Simulation summary

Calculations on η-Mn3N2 (space group I4/mmm) (-2.4% uniaxial strain along [001]) with optB86b-vdW yield a density of states within about 0.4 eV of the Fermi energy of 0.667 states/eV per atom, a highest spin magnetic moment among all atomic sites of 2.593 μB, a strain energy E_s of 6.707 meV/atom and a longitudinal stress in uniaxial tension (+) or compression (−) of -9.647 GPa. As measured, unstrained Mn3N2 (I4/mmm) has an ordered moment of 3.4 μB (for Mn, 11 K, neutron powder diffraction).
With rVV10, we obtain for vanadium ditelluride (VTe2) (space group No. 164) (remark: without LO-TO splitting) an ω_max(Γ) of 248 cm^-1.
Calculations on MgBeGeSiAs4 (space group No. 82) with HSE06 (remark: without LO-TO splitting) yield an ω_max(Γ) of 484 cm^-1.
With r2SCAN, we obtain for rock-salt AgBr (space group Fm-3m) a unit cell dimension a of 5.783 angstrom, a ρ of 6.448 g cm⁻³, a mean NN distance of 2.892 angstrom and an average bond length from Ag to its 6 closest atoms of 2.892 angstrom. Experiment gives AgBr (Fm-3m) a = 5.77 Å (sodium chloride structure, 298 K) and a density of 6.47 g/cm³ (single crystal, 293 K).
With HSE06, we obtain for MgZn5S2Se2Te2 (space group No. 1) (remark: doubtful: it includes the strain energy of another functional's geometry) an alloy formation enthalpy from the Cm parent compounds Zn3SSeTe and Mg3SSeTe of 15.48 meV/atom.
Calculations on NbSiP (space group No. 129) (under +4.5% shear between [001] and [110]) with HSE06 yield a calculated bandgap of 0.0 eV.
With PBEsol, we obtain for Mg4ZnS2Se3 (space group Imm2) (-1.5% biaxial strain in the (001) plane) a strain energy E_s of 1.740 meV/atom and an average in-plane normal stress (+ tensile, − compressive) of -0.792 GPa.
With r2SCAN, we obtain for Mg2ScPd2 (space group C2/m) (remark: without LO-TO splitting) an ω_max(Γ) of 280 cm^-1.
Calculations on Mg4GeSe5 (space group I4/m) with HSE06 yield a bulk elastic modulus of 66 GPa.
Calculations on Ga5AlPAs5 (space group No. 156) with r2SCAN+SOC yield a volume of 22 Å^3/atom.
With r2SCAN, we obtain for TiAl3-type VPt3 ([110] axis strained uniaxially by -0.75%) a volume of 15 Å^3/atom. Measurements on unstrained VPt3 (I4/mmm) find a volume of 14.36 Å³/atom (diffraction).
With rev-vdW-DF2, we obtain for AgHg2InSe4 (space group No. 121) ((001)-plane biaxial strain: -3%, cell clamped out of plane) a strain energy E_s of 17.50 meV/atom and an average in-plane normal stress (+ tensile, − compressive) of -3.369 GPa.
Calculations on MgTi2Ir (space group No. 225) with r2SCAN+SOC yield a volume of 16 Å^3/atom.
Calculations on CsSnGaF6 (space group No. 1) with PBEsol (remark: doubtful) yield a directionally averaged hole effective mass (harmonic mean) of 2.457 m0.
Calculations on RuPt2 (space group No. 63) with PBEsol yield a calculated bandgap of 0.0 eV.
Calculations on lanthanum yttrium oxide (LaYO3) (space group No. 12) with PET-OMat-S (machine-learned potential) yield a volume of 15 Å^3/atom.
Calculations on LaYCN2O2 (space group No. 156) (external pressure of 15 GPa) with evGW0@PBEsol yield a calculated bandgap of 5.5 eV.
With HSE06, we obtain for β-PtO2 (space group Pnnm) a longest O–neighbour distance in the first coordination sphere of 1.997 angstrom.
Calculations on Ga3AlN3Sb (space group P3m1) with LDA yield a density of states within about 0.2 eV of the Fermi energy of 0.153 states/eV per atom.
Calculations on Zn3InAlS6 (space group No. 146) with CAM-B3LYP yield a calculated bandgap of 5.9 eV.
Calculations on TiGeO4 (space group I-4m2) (-1.2% biaxial strain in the (110) plane) with PBEsol yield a volume of 11 Å^3/atom.
With r2SCAN, we obtain for Ba2AlIn3Se4Te4 (space group Pm) a mean clamped-ion dielectric constant of 6.080 and a mean long-wavelength refractive index of 2.466.
Calculations on BaSrCdB2O6 (space group No. 8) with r2SCAN (remark: without LO-TO splitting) yield an ω_max(Γ) of 1250 cm^-1.
With PET-OMAD-S (machine-learned potential), we obtain for CGeSi4 (space group No. 156) a formation energy from the elements of 0.3 eV per atom.